{"compound": "triclinic Y₂₄Al₇RhO₄₈", "space_group": "No. 1", "method": "r²SCAN", "G [GPa]": 65, "E-modulus [GPa]": 171}
{"compound": "10H-SiC", "space_group": "P3m1", "system": "(0001) surface", "method": "r2SCAN+rVV10", "remark": "may be polar", "specific surface energy [J/m2]": 4.52, "experimental value": "SiC (hexagonal, P63mc): mean surface energy = 3 J/m²"}
{"compound": "BiMoO4", "space_group": "Pnna", "method": "r²SCAN", "enthalpy of formation [eV atom⁻¹]": -1.78}
{"compound": "tetragonal GdMn₂Ge₂(001) surface", "space_group": "No. 139", "method": "r²SCAN", "adsorption energy of intact NH₃ (r²SCAN) [eV]": -0.83}
{"compound": "orthorhombic TaNb₂W₂", "space_group": "No. 63", "method": "r²SCAN", "Wulff shape elongation": 1.01, "flatness of the equilibrium crystal shape": 1.04, "weighted surface energy of the Wulff shape [J/m2]": 2.85, "ΔEf (5 nm particle) [eV atom⁻¹]": 0.338, "equilibrium morphology sphericity": 0.94}
{"compound": "Lu3SnC", "space_group": "Pm-3m", "method": "r2SCAN+rVV10", "G [GPa]": 80, "E-modulus [GPa]": 189}
{"compound": "orthorhombic Cu₂GeTeSe₂", "space_group": "No. 44", "system": "neutral missing Cu atom", "method": "r²SCAN", "vacancy-induced change in total magnetic moment [Bohr magnetons]": 0.00}
{"compound": "monoclinic Bi₃GaTa₁₂O₃₆", "space_group": "No. 8", "method": "r2SCANh", "enthalpy of formation [eV atom⁻¹]": -2.78}
{"compound": "rhombohedral Zn₄TeSe₃(11-20) surface", "space_group": "No. 160", "method": "band alignment in G0W0 (on r2SCAN's bands)", "E_vac − E_VBM at the G0W0 level [eV]": 6.07, "EA (G0W0) [eV]": 4.25, "G0W0 driving force for photocatalytic hydrogen evolution at pH 7 [eV]": -0.22, "G0W0 driving force for oxygen evolution at pH 7 [eV]": 0.81, "limiting driving force for water splitting at pH 7 on the most stable surface (G0W0) [eV]": -0.22}
{"compound": "trigonal Tl₂Mg₂S₅", "space_group": "No. 164", "method": "r2SCAN+rVV10", "layer exfoliation energy [meV/Å²]": 17.3, "exfoliation energy excluding the vdW contribution [meV/Å²]": 3.47}
{"compound": "cubic ScRhTe(210) surface", "space_group": "No. 216", "method": "r²SCAN", "specific surface energy [J/m2]": 1.21}
{"compound": "cubic La₄CoIn", "space_group": "No. 216", "method": "LDA", "volume per atom [Å3/atom]": 26.6}
{"compound": "rhombohedral Sc₈C₃NCl₄", "space_group": "No. 166", "system": "spin polarisation off", "method": "r²SCAN", "volume per atom [Å3/atom]": 15.6}
{"compound": "hexagonal Fe₆Al₂B(10-10) surface", "space_group": "No. 189", "method": "r²SCAN", "O adsorption energy (r2SCAN) [eV]": -1.479}
{"compound": "Hf2ZrGaN", "space_group": "Cmcm", "system": "(130) surface", "method": "r²SCAN", "specific surface energy [J/m2]": 1.85}
{"compound": "rhombohedral BFO", "method": "r2SCAN+U+rVV10", "maximum local magnetic moment [Bohr magnetons]": 3.89, "net magnetization [T]": 0.00, "energy change from FM to the most stable non-FM ordering [meV per magnetic atom]": -218, "experimental value": "ordered moment = 3.7 μB (perovskite, for Fe, neutron diffraction); BiFeO3 (R3c): saturation magnetisation = 0.01488 T (film, 298 K, weak ferromagnetism, maximum field 2387 kA/m)"}
{"compound": "m-zirconium dioxide", "method": "r2SCAN+U", "calculated smallest valence-to-conduction band separation at the same k-point [eV]": 4.20, "experimental value": "smallest direct gap = 5.3 eV (monoclinic, electron energy loss spectroscopy)"}
{"compound": "triclinic CdV₄O₁₀", "space_group": "No. 2", "method": "r2SCAN+U", "ρ [g/cc]": 4.26, "decomposition energy (negative if stable) [meV per atom]": 28}
{"compound": "rhombohedral HgIn₂Se₃", "space_group": "No. 160", "method": "r2SCAN+rVV10", "G [GPa]": 11, "E-modulus [GPa]": 30}
{"compound": "tetragonal Mn₂Ni", "space_group": "No. 139", "method": "r2SCAN+rVV10", "net magnetization [μB per atom]": 0.00}
{"compound": "tetragonal BiOS", "space_group": "No. 139", "method": "r2SCAN+rVV10", "ρ [g/cc]": 7.64, "decomposition energy (negative if stable) [meV per atom]": 81, "E_coh per atom [eV atom⁻¹]": 3.75}
{"compound": "trigonal NaLiTiF₆", "space_group": "No. 163", "method": "r²SCAN", "ρ [g/cc]": 2.90, "E_coh per atom [eV atom⁻¹]": 4.88}
{"compound": "triclinic Ag₁₆Ga₁₅AsTe₈S₂₄", "space_group": "No. 1", "method": "r2SCANh", "calculated VBM–CBM gap [eV]": 1.88}
{"compound": "tetragonal CuMg₂GaS₄", "space_group": "No. 121", "method": "r²SCAN", "enthalpy of formation [eV atom⁻¹]": -1.16}